- tetragonal SrSnP(100) surface (P4/nmm), 6.5 Å thin film: DFT (r2SCAN) calculated E_g 0.00 eV; vs measured: bulk SrSnP (P4/nmm): band gap = 0 eV (a metal, no gap)
- trigonal BaCd2Sb2(11-20) surface (P-3m1), 9.7 Å thin film: DFT-PBE calculated E_g 0.65 eV
- rhombohedral NKN (R3): DFT-PBE calculated E_g 2.48 eV
- trigonal CoCu(10-10) surface (P-3m1), 6.4 Å thin film: DFT (LDA) calculated E_g 0.00 eV
- monoclinic MoSSe (C2/m), free-standing 2D crystal, 2-layer: HSE06@PBE calculated E_g 1.66 eV; vs measured: MoSSe (P3m1): band gap = 1.96 eV (film, 1 layer, 13 K, scanning tunnelling spectroscopy)
- α-cristobalite silicon(IV) oxide(001) surface (P43212), 5.3 Å thin film: DFT-PBEsol calculated E_g 3.37 eV; vs measured: bulk SiO2 (amorphous, fused silica): band gap = 9.0 eV (298 K)
- Cu6SnSi (Pmm2): RPBE calculated E_g 0.00 eV
- monoclinic InGaAlN3(010) surface (Cm), 9.7 Å thin film: DFT-PBE calculated E_g 1.23 eV
- orthorhombic Mg2Hg2Se3S (Fmm2): HSE06@PBE calculated E_g 1.57 eV
- GaB2N2As (Cm), (010) surface, 4.5 Å film: PBE+D3(BJ) calculated E_g 0.00 eV
- monoclinic CsK3S6 (Cm): DFT-PBE calculated E_g 1.30 eV
- monoclinic PtPdTe4 (P21/c): r2SCAN+rVV10 calculated E_g 0.00 eV
- tetragonal Ba2Ca2HfTi3O12 (P-4): DFT (r2SCAN) calculated E_g 2.47 eV
- orthorhombic Ge2N2O(010) surface (Cmc21), 5.8 Å thin film: DFT-PBEsol calculated E_g 1.40 eV
- anatase-type ZrO2 (I41/amd), (001) surface, 13.5 Å film: HSE06@PBE calculated E_g 5.04 eV; vs measured: bulk ZrO2 (monoclinic, P21/c): band gap = 5.83 eV (direct)
- zhangpeishanite (BaFCl), (100) surface plane, 6.6 Å thin film: DFT-PBE calculated E_g 4.76 eV